First-principles data

[HSE06@PBE] Ga2Se3 (space group P6122), at 1.5 GPa: computed minimum direct band gap = 2.234 eV; vs experiment: Ga2Se3 (α, sphalerite, F-43m) at ambient pressure: smallest direct gap 2.1 eV
[GGA-PBEsol] Ga2N5Sc3 (space group Immm): computed minimum direct band gap = 1.025 eV
[rev-vdW-DF2] MgGeO2 (space group P4mm): computed minimum direct band gap = 2.128 eV
[PBE+D4] Al5Ga3N8 (space group P-4): computed minimum direct band gap = 3.249 eV
[GGA-PBE] cuprite-type Ag2O (space group Pn-3m) (remark: doubtful: the gap is so narrow that the bands may be crossed or inverted): computed minimum direct band gap = 0.107 eV; vs experiment: band gap 1.2 eV (approximate value)
[GGA-PBE] SZn (space group P3m1): computed minimum direct band gap = 2.232 eV; vs experiment: SZn (β, F-43m): band gap 3.54 eV (300 K)
[GGA-PBE] GeSc2Te4 (space group I-4m2): computed minimum direct band gap = 0.228 eV
[r2SCAN meta-GGA] layered α-AlLiO2, ε_biax = -2.4% in the (0001) plane: computed minimum direct band gap = 7.956 eV
[PBE0] MoSe4W (space group P-3m1): computed minimum direct band gap = 2.517 eV; vs experiment: MoSe4W (alloy, P63/mmc): smallest direct gap 1.56 eV (optical absorption at room temperature)
[HSE06@PBE] monoclinic HfO2 (space group P21/c), -2% uniaxial strain along [010]: computed minimum direct band gap = 5.970 eV; vs experiment: unstrained HfO2 (monoclinic, P21/c): smallest direct gap 5.61 eV (powder, 300 K, diffuse reflectance)
[HSE06 hybrid DFT] Al2HfMgO6 (space group R32): computed minimum direct band gap = 5.446 eV
[GW (G₀W₀@PBE)] wurtzite AlSb (space group P63mc): computed minimum direct band gap = 1.457 eV; vs experiment: AlSb (phase not stated): smallest direct gap 2.3 eV (0 K, at zone centre)
[HSEsol] orthorhombic LaO3Sc, +2% biaxial strain parallel to (001), zero out-of-plane strain: computed minimum direct band gap = 5.818 eV; vs experiment: unstrained LaO3Sc (Pnma): band gap 6.0 eV (onset of optical conductivity)
[AM05] AlIn2N4Sc (space group Cm), +2% uniaxial deformation along [100], cell otherwise fixed: computed minimum direct band gap = 1.364 eV
[GGA-PBEsol] MoSeTe (space group P-6m2): computed minimum direct band gap = 0.601 eV
[HSE06@PBE] O3W (space group P-421m): computed minimum direct band gap = 2.714 eV; vs experiment: O3W (P21/c): smallest direct gap 3.5 eV (direct optical gap, photoelectrochemical)
[GGA-PBEsol] gamma-NOTa: computed minimum direct band gap = 2.406 eV; vs experiment: smallest direct gap 2.59 eV (powder, optical)
[HSE06 hybrid DFT] GeO8Ti3 (space group P312): computed minimum direct band gap = 5.134 eV
[PBEsol0] CN2Sr6Te (space group P4/mmm): computed minimum direct band gap = 1.297 eV
[HSE06 hybrid DFT] tetragonal BaO3Ti: computed minimum direct band gap = 3.612 eV; vs experiment: smallest direct gap 3.13 eV (tetragonal, single crystal, 298 K, from k^2 extrapolation, optical absorption edge)
[GLLB-SC] gamma-In2S3, +2% biaxial strain parallel to (0001), zero out-of-plane strain: computed minimum direct band gap = 1.964 eV; vs experiment: unstrained In2S3 (β, tetragonal, spinel type, I41/amd): smallest direct gap 2.03 eV
[WC] Mg2Na4S3Se (space group Fmm2), uniaxial [010] strain of +1.5%: computed minimum direct band gap = 2.556 eV
[HSE06@PBE] GeN8Si5 (space group I-4), ε_biax = +1.5% in the (100) plane: computed minimum direct band gap = 5.046 eV
[PBEsol+D3] GeN8Si3Sn2 (space group C2), +1.6% biaxial strain parallel to (001), zero out-of-plane strain: computed minimum direct band gap = 1.598 eV
[GGA-PBEsol] Cu3SSe3Ta (space group R3m), +1.5% biaxial strain parallel to (11-20), zero out-of-plane strain: computed minimum direct band gap = 2.081 eV
[rSCAN] O6Pb2SnTi (space group I4mm), ε_biax = +0.8% in the (001) plane: computed minimum direct band gap = 3.007 eV
[PBEsol0] AlBNP (space group P-6m2): computed minimum direct band gap = 1.346 eV
[HSE06@PBE] Al2PSb (space group P3m1): computed minimum direct band gap = 0.796 eV
[HSE06 hybrid DFT] CdCl6HgK2 (space group P4/mmm), at 3 GPa: computed minimum direct band gap = 3.334 eV
[HSE06@PBE] Ba2LaNbO6 (space group Pmm2): computed minimum direct band gap = 4.703 eV
[PBE0@PBE] O3SiZn (space group Ibam), ε_biax = +1% in the (100) plane: computed minimum direct band gap = 6.318 eV
[GW (G₀W₀@PBEsol)] SnSi7 (space group P-43m): computed minimum direct band gap = 0.618 eV